Formula & Symmetry & Case & Functional & Remark & Result & lab value \\
\hline
Y3Te2S2 & C2/m & - & DFT-PBEsol & - & a 14.71 Å; b-axis length 4.130 Å; cell length c 6.985 Å; calculated density 4.867 g/cc; average distance from each atom to its closest neighbor 2.787 Å; β (conventional cell) 109.5 deg & - \\
magnesium lead zinc selenide Mg2PbZnSe4 & Pm & - & TM & doubtful: it includes the strain energy of another functional's geometry & E_f -0.8 eV/atom & - \\
HfZr2S3Se3 & R3 & - & DFT (LDA) & - & hole effective mass (harmonic mean over directions) 0.282 m_e & - \\
Hf-Co-Cu-Al compound Hf2CoCu3Al2 & P3m1 & - & DFT-PBEsol & - & bulk modulus B0 152 GPa & - \\
Cd3Sn2S3Te2 & R3m & - & PET-OMAD-S (machine-learned potential) & - & E_f -0.4 eV/atom & - \\
VTi2Si2C5 & P3m1 & +3% (11-20) biaxial strain & hybrid DFT (HSE06) & doubtful: the cells may be in different spin or electronic states, so their differences needn't come from the stated change & mean density of states in a window of roughly ±0.2 eV centred on EF 0.089 states/eV per atom; spin polarization ratio near the Fermi energy 98.99 %; max. atomic spin moment ms 0.928 Bohr magnetons; elastic strain energy 12.36 meV/atom; average in-plane stress (σxx + σyy)/2 (tensile > 0) 9.683 GPa & - \\
Mg3S2Te & P63mc & - & ωB97X & - & theoretical Eg 6.7 eV & - \\
MgCdZnTe3 & P63mc & - & DFT-PBEsol & - & hole effective mass (harmonic mean over directions) 0.263 m_e; G_VRH 14.83 GPa; E_Hill 39.78 GPa; elastic tensor component C11 62.42 GPa; elastic tensor component C12 33.07 GPa & - \\
Zr-Fe-Co-Ga compound ZrFeCoGa & F-43m & - & optPBE-vdW & - & min. optical phonon freq. at Γ (imag. as negative) 195.0 cm^-1 & - \\
SrMnCl4 & P2/m & on the lattice of CaMnCl4 & rev-vdW-DF2 & - & bulk modulus B0 28 GPa & - \\
MoPtPdCu & F-43m & - & TASK & - & mean density of states in a window of roughly ±0.2 eV centred on EF 0.999 states/eV per atom; mean Fermi speed 2.529 10⁵ m/s & - \\
Cu2CdSiSe4 & I-42m & - & rSCAN & - & theoretical smallest valence-to-conduction band gap at the same k-point 0.721 eV & - \\
C4H20B4Cl2N2O6 & P-1 & +2.4% [010] uniaxial strain & DD-RSH-CAM & - & theoretical smallest valence-to-conduction band gap at the same k-point 8.340 eV & - \\
ordered RuSi0.5Ge0.5 & Fm-3m & - & rev-vdW-DF2 & doubtful: it includes the strain energy of another functional's geometry & energy difference ΔE with respect to the P-3m1 ordered configuration 12.88 meV/atom & - \\
beta-TeO2 & Pbca & - & rev-vdW-DF2 & - & theoretical Eg 2.0 eV & optical gap 3.7 eV (optical absorption) \\
CdSiCl6 & R-3 & - & hybrid DFT (HSE06) & - & theoretical smallest valence-to-conduction band gap at the same k-point 3.805 eV & - \\
Fe-Ga-Sn compound Fe6GaSn & P-6m2 & - & DFT (r2SCAN) & - & mean density of states in a window of roughly ±0.2 eV centred on EF 0.492 states/eV per atom; spin polarization ratio near the Fermi energy -32.48 %; max. atomic spin moment ms 2.688 Bohr magnetons & - \\
Sr-Mg-Ag-Bi compound Sr3Mg2Ag2Bi4 & P-3m1 & -2.4% (0001) biaxial strain & vdW-DF2 & - & volume 33 Å³ per atom & - \\
magnesium beryllium zinc sulfide MgBeZn4S6 & Cm & - & r2SCAN0 & - & theoretical smallest valence-to-conduction band gap at the same k-point 4.885 eV & - \\
Sn7Se5Te2 & R-3m & +3.38% shear, axes [0001] and [1-100] & DFT (r2SCAN) & - & average distance from each atom to its closest neighbor 3.022 Å; smallest first-neighbour distance of tellurium 3.130 Å; maximum first-shell bond length around tellurium 3.199 Å & - \\
Pt-Co-Cu compound PtCoCu6 & P4/mmm & +1.6% (001) biaxial strain & DFT (LDA) & - & net magnetic moment μ 0.2 μB per atom & - \\
Ba2Ni3Sb2O2 & I4/mmm & - & PBEsol+SOC & doubtful & net magnetic moment μ 0.1 μB per atom & - \\
Pb2HgSTeSe & Cm & - & rVV10 & doubtful: it includes the strain energy of another functional's geometry & E_f -0.3 eV/atom & - \\
Ga4BPAs4 & Imm2 & -1% (100) biaxial strain & hybrid DFT (HSE06) & - & theoretical Eg 1.0 eV & - \\
ordered Mg0.4Zn0.6Se & Imm2 & - & hybrid DFT (HSE06) & - & theoretical Eg 2.8 eV & - \\
lanthanum scandium aluminum oxide LaScAl2O6 & P4/mmm & +0.75% shear, axes [100] and [001] & DFT (r2SCAN) & - & conduction-band effective mass 0.80 m_e & - \\
sodium lanthanum chloride Na3LaCl6 & R3 & - & PET-OMat-S (machine-learned potential) & - & volume 29 Å³ per atom & - \\
La4VP2Se & P2/m & - & hybrid DFT (HSE06) & not the ground state & bulk modulus B0 60 GPa & - \\
Pb2Zr3O8 & C2/m & - & hybrid DFT (HSE06) & - & smallest first-neighbour distance of oxygen 2.065 Å; maximum first-shell bond length around oxygen 2.324 Å & - \\
AsCl5 & C2/m & pressurized to 1 GPa & r2SCANh & - & theoretical Eg 2.2 eV & - \\
V-Fe compound V7Fe & I4/mmm & - & MVS & - & mean density of states in a window of roughly ±0.2 eV centred on EF 1.086 states/eV per atom & - \\
Pd-Cu compound Pd7Cu & Fmmm & - & DFT-PBEsol & - & volume 14 Å³ per atom & - \\